DFT results

Heusler HfPd$_2$Sn by RPA@r2SCAN => formation energy -0.77 eV per atom
C$_4$TaTi$_4$V$_3$ in R3m by r2SCAN+SOC => formation energy -0.63 eV per atom
Cu$_3$Ir in I4/mmm by r²SCAN => formation energy 0.14 eV per atom
CdNY$_3$ in Pm$\bar{3}$m by HSE06 => formation energy -0.97 eV per atom
CGe$_{12}$Si$_3$ in P3m1 by PBEsol => formation energy 0.18 eV per atom
ordered CsNaCdTe$_{1.5}$Se$_{0.5}$ in C2 by PET-OMAD-S (machine-learned potential) => formation energy -0.83 eV per atom
Fr2KYCl6 in Fm-3m by r2SCAN+SOC => formation energy -2.47 eV per atom
AuBTi in Cmcm by r2SCAN+SOC => formation energy -0.74 eV per atom
Al$_2$PdZr$_2$ in P4/mbm by r2SCAN+rVV10 (remark: doubtful: it includes the strain energy of another functional's geometry) => formation energy -0.67 eV per atom
ordered Sc$_{0.5}$Al$_{0.5}$N in P4/nmm by PBEsol => formation energy -1.65 eV per atom
AlZn$_3$ in P6$_3$/mmc by r2SCAN+SOC => formation energy 0.07 eV per atom
Na2HfSO6 in R-3 by RPA@r2SCAN => formation energy -2.04 eV per atom
Ba2Zn2SiGa in P-6m2 by r2SCAN+SOC => formation energy -0.41 eV per atom
ordered Mg$_{0.5}$Cd$_{0.5}$O in R3m by RPA@r2SCAN => formation energy -2.01 eV per atom
SnZnS2 in P63mc by r2SCAN+rVV10 => formation energy -0.67 eV per atom
L12 Al$_3$Y in Pm$\bar{3}$m by vdW-DF-cx => formation energy -0.46 eV per atom [observed: Al3Y (P63/mmc): formation enthalpy -186 kJ/mol (give or take 0.019, at 298 K, by high-temperature Calvet calorimetry)]
Al$_2$Mg$_2$Se$_5$ in P$\bar{3}$m1 by PBEsol+D3(BJ) => formation energy -0.99 eV per atom
FeHfNb in Imma by LDA (remark: doubtful: it includes the strain energy of another functional's geometry) => formation energy -0.17 eV per atom
ordered Ba$_{0.5}$Sr$_{0.5}$Fe$_2$PAs in Amm2 by HSE06 => formation energy -0.18 eV per atom
BeHg$_2$Se$_2$Te in Imm2 by PBEsol => formation energy -0.31 eV per atom
AlHfPdPt in F$\bar{4}$3m by HSE06 (remark: doubtful: it includes the strain energy of another functional's geometry) => formation energy -1.10 eV per atom
Ta2CAs in R3m by mBEEF => formation energy -0.53 eV per atom
Au$_2$PSr in I$\bar{4}$m2 by r²SCAN => formation energy -0.75 eV per atom
CaCu$_2$S$_2$Se$_2$Si in Fmm2 by HSE06 => formation energy -0.93 eV per atom
LaRuSn in P4/nmm by LAK => formation energy -0.59 eV per atom
AsLiNa$_2$ in P6$_3$/mmc by PBEsol => formation energy -0.50 eV per atom
NiRhY in Imma by r2SCAN+rVV10 => formation energy -0.61 eV per atom
Hf$_3$NNi in Cmcm by PET-OMat-S (machine-learned potential) => formation energy -1.03 eV per atom
RbSe$_2$Ta in P$\bar{6}$m2 by optB88-vdW => formation energy -0.98 eV per atom
Ag$_2$CuPt in Cmmm by r²SCAN => formation energy 0.03 eV per atom
Cu$_6$SiZn in P$\bar{6}$m2 by r2SCAN+rVV10 (remark: doubtful: it includes the strain energy of another functional's geometry) => formation energy -0.08 eV per atom
BeHgZn2S4 in R3m by LDA => formation energy -0.73 eV per atom